First-principles data

At the LDA level, the (001) surface of Pb3SeTe2 [Immm] (20.1 Å film) shows a calculated smallest direct gap of 0.303 eV.
According to HISS+SOC, the (0 0 1) Pb2PdCl6 surface [P2_1/c] (8.1 Å film) has a calculated smallest direct gap of 3.855 eV.
According to PET-MAD-S 1.6 (machine-learned potential), Y4AlS6 [C2] has a volume of 22.0 Å³/atom.
At the HISS level, MoRh4 [I4/mmm] shows a calculated band gap of 0.00 eV.
At the r²SCAN+D4 level, Ce on the Th site (CeTh) in a sheet of Th2S2SeH2 (25% Ce) (remark: doubtful) shows an ionization energy of 7.54 eV.
At the HSE06 level, a (0001) film of Hf2Se (about 12 Å thick, with Zr for the outermost Hf) shows a work function of 4.24 eV.
According to HSE06, the neutral Zn vacancy (VZn) (site 4 of 7) in ordered Hg0.125Zn0.875S0.5Te0.5 [P3m1] (48-atom cell) (remark: doubtful: the run may have ended in a false, metastable or unconverged electronic or spin state) has a net spin moment of the cell of 0.000 μB and a largest spin moment on one atom of 0.000 μB.
According to PET-OMat-S (machine-learned potential), SrPdZnGa2 [I-4m2] has a shear modulus (Hill average) of 17.79 GPa, a Young's modulus (Hill average) of 48.64 GPa, an elastic constant C11 of 103.9 GPa, an elastic constant C12 of 29.22 GPa, an elastic constant C13 of 49.47 GPa and an elastic constant C33 of 85.97 GPa.
At the r2SCAN level, the (11-20) ordered Hg0.6Zn0.4Te surface [R3m] (9.0 Å film) shows a surface energy of 0.17 J/m2.
At the PBEsol level, Sr substituting for La (next to 2 S, 1 Sn and 3 Te) in La6Sn2Te3S [P-1] (1 in 18) shows a substitution energy of 0.08 eV.
According to PBEsol, HfAuIn [I4/mmm] has a lowest optical phonon at the zone centre (negative if imaginary) of 45.71 cm⁻¹.
According to LDA, Sb on the Si site (SbSi) (site 2 of 2) in SiO2 [Cc] (1 in 12) has a calculated widest gap near the Fermi level of 3.499 eV and a calculated gap between filled and empty levels of 0.542 eV. Measurements on undoped SiO2 (phase not stated) find a band gap of 9.0 eV (300 K).
At the HSE06 level, Ti on the Hf site (TiHf) (11-fold site) in Hf2Ge [P-62m] (1 in 18) shows a substitution energy of 0.46 eV.
According to optPBE-vdW, the (1 0 0) Hg3STe2 surface [Imm2] (8.9 Å film) has an ionization energy of 5.42 eV.
According to r²SCAN+D3(BJ), a sheet of In3Ga3SeTe5 [Cm] (1 layer) has a cleavage energy of 0.25 J/m2.
At the r²SCAN+D3(BJ) level, I substituting for Te in HfSTe [P-3m1] (1 in 8) shows a lattice constant a of 3.773 Å, a lattice constant c of 12.77 Å, a mean distance from the doped site to its 3 nearest neighbours of 2.921 Å and a change in volume per atom of 0.188 %.
At the PBEsol+SOC level, the (100) surface of LaCoGeN [P4/nmm] (3.8 Å film) shows a density of states within about 0.2 eV of the Fermi level of 0.622 states/eV per atom, a largest spin moment on one atom of 0.922 μB and a largest orbital moment on one atom, in size of 0.109 μB.
According to MACE-MPA-0 (machine-learned potential), MnN [I4/m] has a volume of 11.0 Å³/atom.
At the r2SCAN level, Ti8MnFe5Pd2 [I4/mmm] (remark: doubtful) shows a net magnetic moment of 0.09 μB/atom.
According to PBEsol, the (11-20) Nb4AlC2As surface [P-6m2] (4.8 Å film) has a density of states within about 0.2 eV of the Fermi level of 0.661 states/eV per atom.
According to HSE06, a neutral Hg vacancy in CaHg2 [P6/mmm] (36-atom cell) has a density of states within about 0.4 eV of the Fermi level of 0.431 states/eV per atom.
At the PBEsol level, the (1 1 0) Zr5RuCo4 surface [P4/mmm] (9.0 Å film) shows a work function of 3.92 eV.
At the PBEsol level, wolframite-type FeVO4 [P2/c] (remark: not the ground state) shows a lattice constant a of 4.468 Å, a lattice constant b of 5.495 Å, a lattice constant c of 4.762 Å, a density of 4.851 g/cm³, a mean distance to the nearest neighbour of 1.806 Å and a β of the conventional cell of 90.50 °. Experiment gives it a = 4.511, b = 5.527, c = 4.851 Å (on the paper's own axes). Experiment gives FeVO4 (P-1) a density of 3.68 g/cm³.
According to PET-OMat-S (machine-learned potential), Fe on the In site (FeIn) (site 3 of 3) in Pt3In2 [P6_3/mmc] (1 in 16) has a substitution energy of 1.53 eV.
At the HSE06 level, Ag4CuIn3 [P3m1] shows a density of states within about 0.4 eV of the Fermi level of 0.249 states/eV per atom.
At the HSEsol level, the (0 1 0) ordered RbAuSe0.5Te0.5 surface [Amm2] (7.0 Å film) (remark: doubtful: the cells may differ in a second way, such as a distortion that only some of them made, so their differences needn't come from the stated change) shows an ionization energy of 5.06 eV.
According to r²SCAN+rVV10, Tl2O [R-3m] has a calculated smallest direct gap of 0.789 eV.
At the HSE06 level, a neutral Ba vacancy in BaGa2Ge2 [Cmcm] (30-atom cell) shows a density of states within about 0.4 eV of the Fermi level of 0.187 states/eV per atom.
According to WC, Sr on the Ba site (SrBa) (8-fold site) in Ba2CaPd3O6 [Fmmm] (25% Sr) has a calculated widest gap near the Fermi level of 1.331 eV and a calculated gap between filled and empty levels of 1.331 eV.
According to r2SCAN, the neutral As vacancy (VAs) (site 4 of 6) in In6GaNAs6 [P1] (42-atom cell, from the pure elements) (remark: doubtful: it includes the strain energy of another functional's geometry) has a formation energy of 2.38 eV.
At the r2SCAN level, the (110) surface of MgTiAu4 [P4/mmm] (9.6 Å film) shows a calculated band gap of 0.00 eV.
According to PBEsol, MgSc2B6 [P6/mmm] has a volume of 9.7 Å³/atom.